1. C32H22CuN8O4S4 (P1): r2SCAN+rVV10 formation energy per atom 0.05 eV/atom
2. Al2ZrSi (I-4m2): DFT (r2SCAN) formation energy per atom -0.46 eV/atom
3. PtSbTe (Pmn21): r2SCAN+rVV10 formation energy per atom -0.41 eV/atom
4. cesium tribromide (CsBr3) (Pnma): r2SCAN+rVV10 formation energy per atom -1.10 eV/atom [experiment: formation enthalpy -432.6 kJ/mol (298.15 K, National Bureau of Standards evaluation of measurements)]
5. TaHfMg2N4 (P2/m): DFT (r2SCAN) formation energy per atom -1.46 eV/atom
6. MnRhP2 (Pmc21): DFT (r2SCAN) formation energy per atom -0.63 eV/atom
7. SnGa3Pt2Sr2 (Cm): DFT (r2SCAN) formation energy per atom -0.80 eV/atom
8. Li2Cs3I5 (Imm2): r2SCAN+rVV10 formation energy per atom -1.63 eV/atom
9. CrCuKF6 (Pnma): r2SCAN+U formation energy per atom -2.71 eV/atom
10. EuPbI4 (P2/m): r2SCAN+rVV10 formation energy per atom -1.29 eV/atom
11. PuBaK2F8 (I-4m2): r2SCAN+U formation energy per atom -3.75 eV/atom
12. RuMg16La2 (R3m): DFT (r2SCAN) formation energy per atom -0.04 eV/atom
13. Ga2Ti6N (P4/mmm): DFT (r2SCAN) formation energy per atom -0.75 eV/atom
14. Zn4Ni3Mn (Immm): DFT (r2SCAN) formation energy per atom -0.20 eV/atom
15. InCs2As (Amm2): r2SCAN+rVV10 formation energy per atom -0.48 eV/atom
16. CuErSb2 (P4/nmm): DFT (r2SCAN) formation energy per atom -0.66 eV/atom